Task: estimate the WC result for a Nb-for-Hf substitution (site 1 of 2) in Hf4C2SbAs in #187 (1-in-16 replacement) (remark: doubtful: it includes the strain energy of another functional's geometry).
Answer: ΔE_sub 0.5 eV

Task: estimate the MS-B86bl result for a Mo-for-Nb substitution in C15 NbCo2 in #227 (1-in-8 replacement).
Answer: mean density of states in a window of roughly ±0.4 eV centred on E_F 1.447 states/eV per atom

Q: What does HSE06 hybrid DFT give for the (101) surface plane of SrCa4Mg in #123 (t_film = 11.6 Å)?
A: The mean density of states in a window of roughly ±0.2 eV centred on E_F is 0.947 states/eV per atom.

Q: What does HSE06 hybrid DFT give for a Se-for-Sb substitution in ordered AlAs0.75Sb0.25 in #121 (1-in-4 replacement)?
A: The calculated max. energy gap near E_F is 1.632 eV and the calculated energy separation between the highest filled and lowest empty states is 0.000 eV.

Q: What does HSE06 hybrid DFT give for the (10-10) surface plane of Ba2MgSn6 in #164 (t_film = 6.0 Å) (remark: doubtful)?
A: The mean density of states in a window of roughly ±0.2 eV centred on E_F is 0.355 states/eV per atom.

Task: estimate the PET-OMAD-S (machine-learned potential) result for a neutral monovacancy (site 2 of 2) in manganese in #194 (36-atom cell, chemical potentials of the pure elements).
Answer: ΔE_f 2.7 eV

Task: estimate the r2SCAN+rVV10 result for tetragonal Heusler MnRh2Sb.
Answer: mean density of states in a window of roughly ±0.2 eV centred on E_F 0.332 states/eV per atom, ⟨v_F⟩ 6.614 10⁵ m/s, spin polarization near E_F 8.99 % and max. atomic spin moment m_s 4.053 μ_B

Task: estimate the DFT (PBEsol) result for a (001)-oriented slab of ZrIr4Sn6 (thickness ≈ 10 Å, indices referred to the ordered cell, Pb substituted for the outermost Sn).
Answer: electron work function 4.1 eV

Q: What does r2SCAN meta-GGA give for Hf3NbC2Si2 in #156?
A: The lattice parameter along the a axis is 3.249 Å and the cell parameter along the c axis is 13.14 Å.

Q: What does r2SCAN+SOC give for a Na-for-Cu substitution (site 2 of 2) in Cu2ZnGeTe4 in #82 (1-in-8 replacement) (remark: doubtful: it includes the strain energy of another functional's geometry)?
A: The ΔE_sub is -0.9 eV.

Task: estimate the r2SCAN+rVV10 result for the (110) surface plane of Ta4MoVC6 in #12 (t_film = 8.8 Å).
Answer: calculated E_gap 0.0 eV

Task: estimate the DFT (PBEsol) result for the (110) surface of Hf5In3 in P4/mmm (10.9 Å film).
Answer: mean density of states in a window of roughly ±0.2 eV centred on E_F 1.026 states/eV per atom

Q: What does DFT-LDA give for the neutral P self-interstitial in ordered In0.875Ga0.125P0.875Sb0.125 in #8 (32-atom cell, chemical potentials of the pure elements) (remark: doubtful: it includes the strain energy of another functional's geometry)?
A: The ΔE_f is 2.0 eV.

Q: What does r2SCAN meta-GGA give for the (110) surface of PuSb2 in Cmce (8.6 Å film)?
A: The mean density of states in a window of roughly ±0.4 eV centred on E_F is 0.951 states/eV per atom, the spin polarization near E_F is 72.65 % and the max. atomic spin moment m_s is 5.262 μ_B.

Q: What does r2SCAN meta-GGA give for a Se-for-Mg substitution (site 1 of 2) in beta-magnesium molybdate (1-in-8 replacement)?
A: The calculated energy separation between the highest filled and lowest empty states is 1.716 eV.

Task: estimate the revTPSS result for a neutral H interstitial defect in HfPtGe in #157 (27-atom host supercell).
Answer: mean density of states in a window of roughly ±0.4 eV centred on E_F 0.339 states/eV per atom

Task: estimate the DFT (PBEsol) result for the (110) surface plane of TaRu5Si4 in #123 (t_film = 4.1 Å).
Answer: mean density of states in a window of roughly ±0.2 eV centred on E_F 0.853 states/eV per atom

Q: What does DFT (PBEsol) give for the (010) surface plane of Hf2TiN in #71 (t_film = 10.2 Å)?
A: The calculated E_gap is 0.0 eV.

Q: What does HSE12 give for a Fe-for-Si substitution in cadmium silicon phosphide in #122 (1-in-8 replacement)?
A: The calculated max. energy gap near E_F is 1.563 eV and the calculated energy separation between the highest filled and lowest empty states is 1.563 eV.
Experiment gives undoped CdSiP2 (I-42d) a band gap of 2.2 eV.

Task: estimate the rMS-RPBEl result for a P-for-S substitution (site 5 of 6) in WVS3Te in #156 (1-in-18 replacement).
Answer: mean density of states in a window of roughly ±0.4 eV centred on E_F 0.272 states/eV per atom, spin polarization near E_F -16.04 %, net spin magnetic moment per cell 2.796 μ_B and max. atomic spin moment m_s 0.901 μ_B

Q: What does r2SCAN meta-GGA give for Mg substituting for Ta in Ta2O5 in Cmmm (1 in 8)?
A: The net spin magnetic moment per cell is 3 μ_B and the max. atomic spin moment m_s is 0.953 μ_B.

Q: What does BLYP give for Cs3H2F in #71?
A: The aggregate shear-wave velocity V_S is 1.516 km/s and the Debye temperature from elastic constants is 155.8 K.

Q: What does TASK give for the (10-10) surface plane of NbAu2 in #191 (t_film = 12.0 Å)?
A: The electron work function is 5.0 eV.

Task: estimate the r2SCAN meta-GGA result for the (100) surface plane of BaMnP in #129 (t_film = 9.4 Å) (remark: doubtful: it includes the strain energy of another functional's geometry).
Answer: surface energy σ 0.8 J/m2